DFT results

Q: What does vdW-DF3-opt2 give for spinel FeO4V2?
A: The calculated band gap is 0.00 eV.

Task: estimate the HISS result for CaN2Zn2 (P-3m1) (single point on the r2SCAN geometry).
Answer: calculated band gap 2.62 eV
In the lab, CaN2Zn2 (P-3m1) shows a band gap of 1.8 eV (trigonal P-3m1, powder, 300 K, diffuse reflectance).

Task: estimate the G₀W₀@r²SCAN, plus r²SCAN's shift by spin-orbit coupling result for orthorhombic SeSn (Pnma) (structure relaxed with r2SCAN+rVV10).
Answer: calculated band gap 1.25 eV
Experiment gives it a band gap of 0.9 eV (Pnma, indirect).

Q: What does hybrid DFT (HSE06) give for claudetite (As2O3)?
A: The calculated band gap is 5.37 eV.
When it is measured, the band gap is 4.0 eV (monoclinic).

Task: estimate the LC-ωPBE result for cubic CsPbCl3 (Pm-3m) (on the r2SCAN+rVV10 structure).
Answer: calculated band gap 6.99 eV

Task: estimate the rev-vdW-DF2 result for scheelite CaO4W.
Answer: calculated band gap 4.04 eV

Q: What does G₀W₀@r²SCAN, plus r²SCAN's shift by spin-orbit coupling give for demicheleite-(Br) (BiBrS) (structure relaxed with r2SCAN+rVV10)?
A: The calculated band gap is 2.26 eV.
Measurements on it find a band gap of 1.95 eV (experimental value quoted from Springer Materials).

Q: What does r²SCAN0 give for melilite-type CdGe2OS6Sr2?
A: The calculated band gap is 4.69 eV.
Experiment gives CdGe2OS6Sr2 (P-421m) a band gap of 2.95 eV (tetragonal).

Task: estimate the B3LYP result for tolbachite (Cl2Cu) (remark: it relaxed far from the starting structure).
Answer: calculated band gap 3.07 eV

Task: estimate the DD-r²SCANH with spin-orbit coupling result for Cu2Rb2S4Ti (P42/mcm) (single point on the r2SCAN geometry).
Answer: calculated band gap 3.17 eV
As measured, Cu2Rb2S4Ti (P42/mcm) has a band gap of 2.19 eV (optical absorption).

Q: What does B3LYP give for ZnS2 (Pa-3)?
A: The calculated band gap is 2.79 eV.
When it is measured, the band gap is 2.7 eV.

Q: What does PBEsol-1/2 give for red lead (O4Pb3) (single point on the r2SCAN geometry)?
A: The calculated band gap is 1.93 eV.
When it is measured, the band gap is 2.1 eV (diffuse reflectance spectroscopy).

Q: What does hybrid DFT (HSE06) give for B4K2O7 (P-1)?
A: The calculated band gap is 6.52 eV.

Task: estimate the r²SCAN0 result for CuFeS2 (I-42d).
Answer: calculated band gap 2.64 eV
In the lab, CuFeS2 (I-42d) shows a band gap of 0.53 eV (chalcopyrite, 298 K).

Q: What does G₀W₀@r²SCAN, plus r²SCAN's shift by spin-orbit coupling give for Ba2BiInSe5 (Cmc21) (structure relaxed with r2SCAN+rVV10)?
A: The calculated band gap is 1.98 eV.
Experiment gives Ba2BiInSe5 (Cmc21) a band gap of 1.4 eV.

Task: estimate the G₀W₀@r²SCAN result for GeIn2Na2S6 (Cc) (structure relaxed with r2SCAN+rVV10).
Answer: calculated band gap 4.05 eV
Experiment gives it a band gap of 3.17 eV (powder, 298 K, UV-vis diffuse reflectance).

Task: estimate the B3LYP result for GaMo4S8 (F-43m).
Answer: calculated band gap 1.34 eV

Q: What does r²SCANh give for La2MgO6Ti (P21/c)?
A: The calculated band gap is 4.64 eV.

Task: estimate the r²SCANh result for Cl3Ga (C2/m).
Answer: calculated band gap 5.66 eV

Task: estimate the PBEsol-1/2 result for rutile O2Ti (P42/mnm) (single point on the r2SCAN geometry).
Answer: calculated band gap 3.29 eV
In the lab, O2Ti (P42/mnm) shows a band gap of 3.0 eV (rutile, direct).

Task: estimate the G₀W₀@r²SCAN result for olivine Cd2GeO4 (single point on the r2SCAN geometry).
Answer: calculated band gap 3.27 eV
In experiments on it, the band gap is 3.15 eV (powder, photoelectrolysis spectra).

Task: estimate the G₀W₀@r²SCAN result for aragonite CCaO3 (Pnma) (single point on the r2SCAN geometry).
Answer: calculated band gap 8.01 eV

Task: estimate the r²SCANh result for EuCdGeS4 (Ama2) (on the r2SCAN structure).
Answer: calculated band gap 1.37 eV
Measurements on it find a band gap of 2.5 eV.

Q: What does G₀W₀@r²SCAN give for Cl5Hg7InS6 (P-1) (structure relaxed with r2SCAN+rVV10)?
A: The calculated band gap is 2.80 eV.
In experiments on Cl5Hg7InS6 (triclinic), the band gap is 2.54 eV.

Task: estimate the r²SCANh result for F4OW (P-1).
Answer: calculated band gap 6.00 eV

Task: estimate the PBE0 result for orthorhombic Ca2Ge (single point on the r2SCAN geometry).
Answer: calculated band gap 1.32 eV

Task: estimate the r²SCAN0 result for InP2Se6Tl (P-1) (structure relaxed with r2SCAN+rVV10).
Answer: calculated band gap 3.03 eV

Q: What does HSEsol give for defect chalcopyrite HgIn2Se4?
A: The calculated band gap is 1.40 eV.
When HgIn2Se4 (I-4) is measured, the band gap is 1.58 eV (experimental column of Table 2).

Task: estimate the HSE06 with spin-orbit coupling result for CsS2Sb (P21/c) (structure relaxed with r2SCAN+rVV10).
Answer: calculated band gap 2.60 eV

Q: What does DFT (PBE) give for Cs3Bi2Br9 (P-3m1)?
A: The calculated band gap is 2.61 eV.
In experiments on it, the optical gap is 2.46 eV (layered vacancy-ordered perovskite, powder, UV-vis reflectance).

Q: What does r²SCAN0 give for perovskite GdMnO3?
A: The calculated band gap is 3.12 eV.
As measured, GdMnO3 (Pnma) has a band gap of 1.2 eV (UV-visible absorption).

Q: What does hybrid DFT (HSE06) give for Li2B4O7 (I41cd)?
A: The calculated band gap is 7.50 eV.
In the lab, Li2B4O7 (I41cd) shows an optical gap of 7.3 eV (absorption edge).